Calculations on Ca₂Cu₂In₃ (C2/m, no. 12) with r2SCAN yield a density of 5.806 g cm⁻³, an average nearest-neighbor distance of 2.777 Å, a unit cell dimension a of 10.84 Å, a b of 4.373 Å, a unit-cell parameter c of 7.530 Å and a β (conventional cell) of 117.9 °. With r2SCAN, we obtain for AlN₂Sc (R3̄m, no. 166) a density of 4.213 g cm⁻³, an average nearest-neighbor distance of 2.116 Å, a unit cell dimension a of 3.040 Å, a unit-cell parameter c of 14.77 Å and an average Al-site bond length (6 nearest neighbors) of 2.086 Å. With r2SCAN, we obtain for HfIrAg (Cmcm) a density of 15.04 g cm⁻³, an average nearest-neighbor distance of 2.709 Å, a unit cell dimension a of 4.485 Å, a b of 8.886 Å, a unit-cell parameter c of 5.304 Å and an average Ag-site bond length (12 nearest neighbors) of 2.930 Å. Calculations on Ag₃F₇Ru (Cm, no. 8) with PBEsol yield a density of 5.891 g cm⁻³, an average nearest-neighbor distance of 2.020 Å, a unit cell dimension a of 8.639 Å, a b of 7.189 Å, a unit-cell parameter c of 5.983 Å and a β (conventional cell) of 122.2 °. With PBEsol, we obtain for double perovskite Ba₂NbO₆Sc (Fm3̄m, no. 225) a density of 6.146 g cm⁻³, an average nearest-neighbor distance of 2.184 Å, a unit cell dimension a of 8.191 Å and an average Sc-site bond length (6 nearest neighbors) of 2.104 Å. Measurements on it find a = 8.234 Å (X-ray powder diffraction). Calculations on CGe₃Si (Imm2, no. 44) with r2SCAN yield a density of 4.907 g cm⁻³, an average nearest-neighbor distance of 2.139 Å, a unit cell dimension a of 3.655 Å, a b of 18.61 Å, a unit-cell parameter c of 5.132 Å and an average Si-site bond length (8 nearest neighbors) of 3.014 Å. With PBEsol, we obtain for CoGa₂Mn₃V₂ (R3m, no. 160) a density of 8.340 g cm⁻³, an average nearest-neighbor distance of 2.451 Å, a unit cell dimension a of 4.029 Å, a unit-cell parameter c of 19.77 Å and an average Ga-site bond length (8 nearest neighbors) of 2.468 Å. Calculations on Y5Se4S (I4/mmm) with r2SCAN yield a density of 5.634 g cm⁻³, an average nearest-neighbor distance of 2.810 Å, a unit cell dimension a of 4.029 Å, a unit-cell parameter c of 28.78 Å and an average Y-site bond length (6 nearest neighbors) of 2.864 Å. With r2SCAN, we obtain for V₅W₃ (P4/mmm, no. 123) a density of 11.78 g cm⁻³, an average nearest-neighbor distance of 2.638 Å, a unit cell dimension a of 3.061 Å, a unit-cell parameter c of 12.13 Å and a V-site bond distance averaged over the first neighbor shell of 2.794 Å. With HSE06, we obtain for rock salt magnesium telluride (under uniaxial strain of -0.5% in the [001] direction) a density of 4.866 g cm⁻³, an average nearest-neighbor distance of 2.947 Å, a shortest bond length from Te to its first coordination sphere of 2.947 Å, a longest center-to-vertex distance in the Te coordination polyhedron of 2.966 Å and a strain averaged over the two transverse directions of 0.114 %. In the lab, unstrained MgTe (wurtzite, P63mc) shows a density of 3.85 g/cm³. With HSE06, we obtain for HfO₃Zn (I4/mcm, no. 140) a density of 8.040 g cm⁻³, an average nearest-neighbor distance of 2.082 Å, a unit cell dimension a of 5.549 Å, a unit-cell parameter c of 7.831 Å and an average Zn-site bond length (8 nearest neighbors) of 2.549 Å. With HSE06+D3, we obtain for C7Cl5N (Pc) a density of 1.786 g cm⁻³, an average nearest-neighbor distance of 1.458 Å, a unit cell dimension a of 3.969 Å, a b of 7.907 Å, a unit-cell parameter c of 16.66 Å and a β (conventional cell) of 101.7 °. With PBEsol, we obtain for Ag₂Ni₅Sn (I4/mmm, no. 139) a density of 10.07 g cm⁻³, an average nearest-neighbor distance of 2.573 Å, a unit cell dimension a of 3.831 Å, a unit-cell parameter c of 14.12 Å and an average Ag-site bond length (12 nearest neighbors) of 2.678 Å. Calculations on Au₂CoInSn (P3m1, no. 156) with PBEsol yield a density of 12.17 g cm⁻³, an average nearest-neighbor distance of 2.662 Å, a unit cell dimension a of 4.463 Å, a unit-cell parameter c of 5.431 Å and an average Sn-site bond length (8 nearest neighbors) of 2.878 Å. With r²SCAN+rVV10, we obtain for TaTe₂ (tantalum ditelluride) (P6₃/mmc, no. 194) a density of 8.836 g cm⁻³, an average nearest-neighbor distance of 2.797 Å, a unit cell dimension a of 3.699 Å, a unit-cell parameter c of 27.67 Å and an average Ta-site bond length (6 nearest neighbors) of 2.797 Å. As measured, TaTe2 (monoclinic, C2/m) has a density of 9.4 g/cm³ (298 K). With r2SCAN, we obtain for Cu2ZnSiTe4 (Ama2) a density of 5.705 g cm⁻³, an average nearest-neighbor distance of 2.563 Å, a unit cell dimension a of 8.475 Å, a b of 8.469 Å and a unit-cell parameter c of 11.86 Å. In experiments on Cu2ZnSiTe4 (stannite, I-42m), the density is 5.77 g/cm³ (300 K, X-ray). With r2SCAN, we obtain for ZrPd5Zn (P4/mmm) a density of 10.12 g cm⁻³, an average nearest-neighbor distance of 2.608 Å, a unit cell dimension a of 4.040 Å, a unit-cell parameter c of 6.925 Å and an average Zn-site bond length (8 nearest neighbors) of 2.531 Å. Calculations on Pt2Ni2Ru3Rh (I4mm) with r2SCAN yield a density of 14.29 g cm⁻³, an average nearest-neighbor distance of 2.598 Å, a unit cell dimension a of 3.797 Å, a unit-cell parameter c of 14.73 Å and an average Rh-site bond length (12 nearest neighbors) of 2.628 Å. With HSE06+D3, we obtain for At₂Ba (P3̄m1, no. 164) a density of 5.496 g cm⁻³, an average nearest-neighbor distance of 3.536 Å, a unit cell dimension a of 5.177 Å, a unit-cell parameter c of 7.256 Å and an average Ba-site bond length (6 nearest neighbors) of 3.536 Å. Calculations on O₄SeTe (Pmm2, no. 25) with rev-vdW-DF2 yield a density of 4.799 g cm⁻³ and an average nearest-neighbor distance of 1.819 Å. Experimentally, O4SeTe (Cc) has a density of 4.927 g/cm³ (X-ray diffraction). Calculations on Al₆MnSn₂ (P6̄2m, no. 189) with r2SCAN yield a density of 4.545 g cm⁻³, an average nearest-neighbor distance of 2.549 Å, a unit cell dimension a of 7.249 Å, a unit-cell parameter c of 3.647 Å and an average Sn-site bond length (9 nearest neighbors) of 2.965 Å. Calculations on In2GaB2N5 (Cm) with r2SCAN yield a density of 6.354 g cm⁻³, an average nearest-neighbor distance of 1.760 Å, a unit cell dimension a of 9.750 Å, a b of 3.017 Å, a unit-cell parameter c of 7.725 Å and a β (conventional cell) of 115.9 °. Calculations on Ba₂S₄Tc (I4/mmm, no. 139) with r2SCAN yield a density of 4.845 g cm⁻³, an average nearest-neighbor distance of 2.616 Å, a unit cell dimension a of 4.622 Å, a unit-cell parameter c of 16.07 Å and a S-site bond distance averaged over the first neighbor shell of 2.400 Å. Calculations on SrSiNbVO8 (P3) with PBEsol yield a density of 3.872 g cm⁻³, an average nearest-neighbor distance of 1.803 Å, a unit cell dimension a of 5.430 Å, a unit-cell parameter c of 6.510 Å and an average Nb-site bond length (4 nearest neighbors) of 1.823 Å. Calculations on Ba₂FeO₆Sc (P4/mmm, no. 123) (P4/mmm ordered phase, 67% dissimilar pairs) with r2SCAN yield a density of 5.985 g cm⁻³ and an average nearest-neighbor distance of 2.104 Å. Calculations on calcite-type indium orthoborate with r2SCAN yield a density of 5.473 g cm⁻³, an average nearest-neighbor distance of 1.538 Å, a unit cell dimension a of 4.850 Å, a unit-cell parameter c of 15.51 Å and an average In-site bond length (6 nearest neighbors) of 2.174 Å. In experiments on InBO3 (R-3c), a = 4.818, c = 15.429 Å (X-ray diffraction at ambient conditions). With r2SCAN, we obtain for IrTa (Cmcm, no. 63) a density of 18.89 g cm⁻³, an average nearest-neighbor distance of 2.617 Å, a unit cell dimension a of 2.960 Å, a b of 10.09 Å, a unit-cell parameter c of 4.393 Å and an average Ir-site bond length (11 nearest neighbors) of 2.802 Å. With HSE06, we obtain for Ba₂CaS₄Sr (Cmmm, no. 65) a density of 3.745 g cm⁻³ and an average nearest-neighbor distance of 3.058 Å. Calculations on CoPdPtSi₃ (P4mm, no. 99) with PBEsol yield a density of 9.566 g cm⁻³, an average nearest-neighbor distance of 2.521 Å, a unit cell dimension a of 2.908 Å, a unit-cell parameter c of 9.129 Å and an average Co-site bond length (8 nearest neighbors) of 2.422 Å. With PBEsol, we obtain for Eu2CdAsSb (Cmc21) a density of 7.323 g cm⁻³, an average nearest-neighbor distance of 2.843 Å, a unit cell dimension a of 4.484 Å, a b of 16.37 Å, a unit-cell parameter c of 7.574 Å and a Eu-site bond distance averaged over the first neighbor shell of 3.294 Å. With r2SCAN, we obtain for BaBiO₆P (P312, no. 149) a density of 5.967 g cm⁻³, an average nearest-neighbor distance of 1.881 Å, a unit cell dimension a of 5.157 Å, a unit-cell parameter c of 5.719 Å and an average P-site bond length (6 nearest neighbors) of 1.732 Å. Calculations on HfSi₄TiZr₄ (P4/m, no. 83) with r2SCAN yield a density of 6.457 g cm⁻³, an average nearest-neighbor distance of 2.621 Å, a unit cell dimension a of 6.965 Å and an average Si-site bond length (9 nearest neighbors) of 2.740 Å.